First-principles data

Q: What does PBE give for RuCoAl12 (Amm2, no. 38)?
A: The a-axis lattice constant is 8.872 Å, the b lattice parameter is 7.437 Å and the c-axis lattice parameter is 6.564 Å.

Q: What does PBE give for an Au_Pt center in FeCoPtNi (Pmmm, no. 47) (under -1% of biaxial strain in the (001) plane ({001} on the underlying tetragonal axes), 12.5% Au)?
A: The a-axis lattice constant is 3.606 Å, the b lattice parameter is 3.627 Å, the c-axis lattice parameter is 3.790 Å, the average distance from the dopant site to its 12 nearest neighbors is 2.620 Å and the volume change per atom is 0.450 %.

In the lab, FeAsS (P21/c) shows a = 5.761, b = 5.684, c = 5.767 Å (single crystal, 298 K, single-crystal X-ray diffraction, on the paper's own axes) and a density of 6.07 g/cm³ (arsenopyrite, natural mineral).
Task: estimate the PBEsol result for FeAsS (P21/c).
Answer: a-axis lattice constant 5.655 Å, b lattice parameter 5.587 Å, c-axis lattice parameter 5.678 Å, ρ 6.509 g/cm³, avg. NN distance rNN 2.222 Å and angle between the a and c axes of the conventional cell 112.2 degrees

Q: What does r2SCAN give for V substituting for Ti (site 1 of 2) in HfZrTi2O8 (Cmm2) (25% V)?
A: The a-axis lattice constant is 6.641 Å, the b lattice parameter is 6.669 Å, the c-axis lattice parameter is 6.203 Å, the average distance from the dopant site to its 6 nearest neighbors is 1.957 Å and the volume change per atom is -0.776 %.

Q: What does PBE+D3(BJ) give for NbWN2Cl2 (Cm, no. 8)?
A: The a-axis lattice constant is 11.16 Å, the b lattice parameter is 3.076 Å, the c-axis lattice parameter is 5.334 Å, the ρ is 6.897 g/cm³, the avg. NN distance rNN is 2.183 Å and the angle between the a and c axes of the conventional cell is 98.94 degrees.

Q: What does r2SCAN give for Si2SnGe (P-4m2)?
A: The a-axis lattice constant is 4.080 Å and the c-axis lattice parameter is 5.806 Å.

In the lab, LaCuO2 (R-3m) shows a = 3.83, c = 17.1 Å (diffraction).
Task: estimate the r2SCAN result for delafossite LaCuO2 (R-3m).
Answer: a-axis lattice constant 3.845 Å, c-axis lattice parameter 16.95 Å, ρ 5.383 g/cm³, avg. NN distance rNN 1.964 Å and shortest interatomic contact 1.804 Å

Q: What does r2SCAN give for Si substituting for Ga (site 1 of 2) in AlGaAs2 (Cm) (25% Si)?
A: The a-axis lattice constant is 14.79 Å, the b lattice parameter is 4.011 Å, the c-axis lattice parameter is 6.954 Å, the average distance from the dopant site to its 4 nearest neighbors is 2.425 Å and the volume change per atom is -0.314 %.